Simulation summary

GeSi2 (space group Cm, #8), at 4 GPa | mBJ (remark: doubtful) | CBM effective mass 0.31 m_0
TiZrSe2Te2, sheet | DFT-r2SCAN | WF 5.13 eV
BiVSe4 (space group P-6m2), +1.5% biaxial strain in the (0001) plane | DFT (LDA) | total magnetic moment per atom 0.13 Bohr magnetons per atom
Sr2BN2Cl (space group R-3m) | HSE06@PBE | calculated lowest direct band-gap energy E_dir 4.092 eV
PbSi4C4Sn (space group P3m1, #156) | DFT-PBE | mass density 5.342 g/cm3 | average nearest-neighbor distance ⟨d_NN⟩ 2.014 Å | unit-cell edge length a 3.211 Å | unit-cell parameter c 16.93 Å | average Pb-site bond length (4 nearest neighbors) 3.113 Å
ZrMn2 Laves phase | LAK (remark: doubtful: it includes the strain energy of another functional's geometry) | heat of formation 0.39 eV per atom [lab value: formation enthalpy = -66.6 kJ/mol, or -0.2301 eV/atom (high-temperature drop calorimetry)]
hafnium vanadium molybdenum silicide Hf2VMoSi4 (space group Pmmm, #47) | PW91 (remark: doubtful: it includes the strain energy of another functional's geometry) | heat of formation -0.22 eV per atom
titanium chromium germanide TiCr2Ge6 (space group C222, #21), ε_biax = -3% in the (001) plane | DFT-PBE | mean atomic volume 14.2 Å^3/atom
intermetallic AgCu2Al (space group R3m, #160), at 3 GPa | PET-OMAD-S (machine-learned potential) | mean atomic volume 13.1 Å^3/atom
Mg3Se2S (space group Cmc2_1, #36), ε_biax = +0.5% in the (010) plane | DFT-PBEsol | hole effective mass m_h* harmonically averaged over directions 0.616 m_0 | strain energy E_s 0.241 meV/atom | average in-plane stress (σ_xx + σ_yy)/2 (tensile > 0) 0.327 GPa
MoReS2Se2 (space group P3m1) | PBE+D3(BJ) | mean atomic volume 18.2 Å^3/atom
ordered Mn3In0.5Ga0.5N (space group P4/mmm, #123), ε_biax = -3% in the (001) plane | DFT-PBEsol | mean atomic volume 10.5 Å^3/atom
Cs2PbHgBr6 (space group P4/mmm) | DFT-PBE (remark: doubtful: it includes the strain energy of another functional's geometry) | heat of formation -1.39 eV per atom
intermetallic TiCoNi2Al2 (space group Amm2, #38) | PET-OMat-S (machine-learned potential) | polycrystalline shear modulus in the Voigt-Reuss-Hill approximation 73.27 GPa | E_VRH 190.2 GPa | ν_VRH 0.298 | longitudinal wave velocity of the polycrystalline aggregate 6.451 km s⁻¹ | polycrystalline shear wave velocity 3.459 km s⁻¹ | Debye temperature from elastic constants 494.6 K
ordered In0.25Ga0.75Se0.75S0.25 (space group P3m1, #156), at 3 GPa | PBE+D3(BJ) | CBM effective mass 0.11 m_0
Ga2SeS (space group P-3m1) | PBE+D3(BJ) | heat of formation -0.63 eV per atom